rhombohedral Mg2SbBr (No. 160) / PBE0 / computed min. direct gap: 0.969 eV
orthorhombic GeSiO4 (No. 69) / PBEsol / enthalpy of formation: -2.11 eV atom⁻¹
α-Sn (Fd-3m) / r2SCAN+rVV10 / atomic volume: 34.9 A^3/atom; vs measured: volume 34.19 Å³/atom (diffraction)
trigonal TiWN2 (No. 156) / LDA / density of states N(E) averaged over approximately E_F ± 0.2 eV: 0.243 states/eV per atom / ⟨v_F⟩: 2.498 10⁵ m/s
orthorhombic MoW3S8 (No. 44), (001) plane strained biaxially by -1.6% / GFN1-xTB (tight binding) / computed energy band gap: 1.50 eV; vs measured: Mo0.25W0.75S2 (alloy, P63/mmc): band gap 2.27 eV (1 layer, 300 K, scanning tunnelling spectroscopy)
trigonal Ga7AlP8 (No. 156), (0001) plane strained biaxially by -1% / revPBE / effective mass of electrons: 0.33 m₀
face-centered cubic Ru / PBEsol / compression modulus: 340 GPa; vs measured: Ru (P63/mmc): bulk modulus 314 GPa (single crystal, 295 K)
monoclinic In2Al2GaSb5 (No. 5) / SCAN (remark: doubtful: it includes the strain energy of another functional's geometry) / enthalpy of formation: -0.20 eV atom⁻¹
orthorhombic GeZrO4 (No. 65), uniaxial strain ε = +2% along [010] / WC / atomic volume: 11.4 A^3/atom; vs measured: unstrained GeZrO4 (I41/a): volume 10.41 Å³/atom (diffraction)
orthorhombic Ru3Co (No. 71) / PBE (remark: doubtful: it includes the strain energy of another functional's geometry) / enthalpy of formation: 0.38 eV atom⁻¹
cubic ZrS2 (No. 225) / vdW-DF-cx / frequency of the lowest Γ-point optical mode (negative values denote imaginary frequencies): 152.0 1/cm
orthorhombic HfZrTi2O8 (No. 47), (001) plane strained biaxially by +2% / PET-OMat-S (machine-learned potential) / atomic volume: 12.2 A^3/atom